Computed values

WC predicts that B2 MgY (Pm-3m) (Pmma before structural optimization) (remark: doubtful: it includes the strain energy of another functional's geometry) has an E − E(CsCl-type) of 0.32 meV per atom.
PBE+D3(BJ) predicts that ZrSnS4 (P2/m) (under uniaxial strain of +2% in the [001] direction, other dimensions fixed) has a computed bandgap energy of 0.00 eV.
DFT-LDA predicts that InBi (indium bismuthide) (R-3m) has a V/N of 28.2 Å3/atom. As measured, InBi (P4/nmm) has a volume of 29.88 Å³/atom (diffraction).
r²SCAN gives NaLaZr2O6 (P4/mmm) a unit cell dimension a of 4.088 angstrom, a c-axis length of 8.338 angstrom, a mass per unit volume of 5.247 g cm⁻³, a mean NN distance of 2.216 angstrom and a shortest distance between zirconium and a neighbouring atom of 2.053 angstrom.
PET-OMat-S (machine-learned potential) gives Sr2InSbS6 (Pmm2) a Hill-averaged shear modulus GH of 14.04 GPa and a VRH-averaged elastic modulus E of 37.64 GPa.
GGA-PBEsol gives HfSiC2 (P63mc) an electron effective mass m* of 0.31 mₑ.
HSE06@PBE gives ordered Mg0.5Zn0.5SnO3 (R3) a computed lowest direct band-gap energy E_dir of 3.897 eV.
optB88-vdW predicts that a sheet of InAl2GaSe6 (+1.2% biaxial strain in its plane) (remark: doubtful) has a conduction band minimum below the vacuum level of 5.47 eV.
PET-OMat-S (machine-learned potential) gives cadmoselite (cadmium selenide) (under uniaxial strain of +2% in the [0001] direction, other dimensions fixed) (remark: without LO-TO splitting) a maximum zone-center phonon frequency (no LO-TO splitting) of 166 cm⁻¹.
GGA-PBE gives SnTiO3 (Amm2) (at 10 GPa) a hole effective mass mh* harmonically averaged over directions of 0.393 mₑ.
PET-OMAD-S+D3(BJ) (machine-learned potential) gives tetragonal lanthanum oxyfluoride a θD from elastic constants of 443.9 K.
GGA-PBEsol gives In2GaPAs2 (Cm) (uniaxial strain ∥ [001]: -0.5%) a V/N of 25.3 Å3/atom.
rSCAN gives Ti5NiBSi2 (Amm2) a V/N of 13.7 Å3/atom.
SevenNet-l3i5+D3(BJ) (machine-learned potential) gives Zn4Ta2O9 (P-3c1) ((10-10) in-plane biaxial strain of +2%) an E_strained − E_unstrained of 5.894 meV per atom and an average in-plane stress (tensile positive) of 4.188 GPa.
PET-OMat-S (machine-learned potential) predicts that VNbS4 (I-4m2) has a formation energy from the elements of -0.69 eV per atom.
GGA-PBEsol predicts that w-boron nitride ((0001) biaxial strain, ε∥ = +1.5%, ε⊥ = 0) has a computed bandgap energy of 5.13 eV. In the lab, unstrained BN (h-BN, P63/mmc) shows a band gap of 5.97 eV (approximate).
GGA-PBE gives PtPd2NiSi4 (Pm) ((001) in-plane biaxial strain of -2.4%) a D(E) averaged from about 0.2 eV below to about 0.2 eV above EF of 0.307 states/eV per atom, an E_strained − E_unstrained of 13.08 meV per atom and an average in-plane stress (tensile positive) of -6.034 GPa.
PET-MAD-S 1.6 (machine-learned potential) predicts that PbCdSSe (P3m1) has a C11 of 46.83 GPa, a C12 of 31.88 GPa, a C13 of 33.16 GPa, a C33 of 56.55 GPa and a C44 of -43.60 GPa.
PBEsol+U gives SnSiO4 (F-43m) (remark: doubtful) a hole effective mass mh* harmonically averaged over directions of 2.456 mₑ.
HSE03 gives a freestanding sheet of BiSbTe3 a valence band maximum below the vacuum level of 5.50 eV.
PET-OMat-S (machine-learned potential) predicts that TiNi (P-6m2) (at 7.5 GPa) has a V/N of 13.0 Å3/atom. In the lab, TiNi (P21/m) at ambient pressure shows a volume of 13.68 Å³/atom (diffraction).
GGA-PBEsol gives SrPb (Cmcm) a unit cell dimension a of 5.038 angstrom, a length of lattice vector b of 12.19 angstrom, a c-axis length of 4.612 angstrom, a mass per unit volume of 6.913 g cm⁻³ and a mean NN distance of 3.262 angstrom. As measured, SrPb (Cmcm) has a = 5.018, b = 12.23, c = 4.648 Å (on the paper's own axes).
GGA-PBEsol gives a sheet of MoSeTe an average in-plane Young's modulus of the sheet of 111.7 N/m.
r²SCAN gives YSc2InN4 (I-4m2) ((001) in-plane biaxial strain of -0.75%) a lattice strain perpendicular to the (001) planes of 0.524 %.
r²SCAN predicts that Hf2Ti2CN3 (R-3m) has a V/N of 10.8 Å3/atom.
PBE+D3(BJ) gives ordered Mo0.5W0.5S0.5Se1.5 (P3m1) a unit cell dimension a of 3.246 angstrom, a c-axis length of 12.61 angstrom, a mass per unit volume of 7.925 g cm⁻³ and a mean NN distance of 2.490 angstrom.
GGA-PBEsol predicts that AgAl (P-6m2) (+1.6% biaxial strain in the (0001) plane) has a lattice strain perpendicular to the (0001) planes of -1.113 %.
HSE06@PBE gives PbCdGeS4 (I-4) a computed bandgap energy of 2.83 eV.
MACE-MPA-0 (machine-learned potential) predicts that GaNbO4 (gallium niobate) (I-4m2) has a bulk elastic modulus of 165 GPa.
SevenNet-0 (machine-learned potential) predicts that Na6SbBi (P-6m2) has a Hill-averaged shear modulus GH of 6.10 GPa, a VRH-averaged elastic modulus E of 16.34 GPa, a C11 of 25.73 GPa, a C12 of 16.04 GPa, a C13 of 9.32 GPa and a C33 of 31.52 GPa.
rev-vdW-DF2 predicts that TaWSe2Te2 (P-6m2) (P = 2 GPa) has a relative volume change of -4.434 %.
GGA-PBE gives CdZn2Te3 (P3m1) (at 2 GPa) a V/N of 30.1 Å3/atom.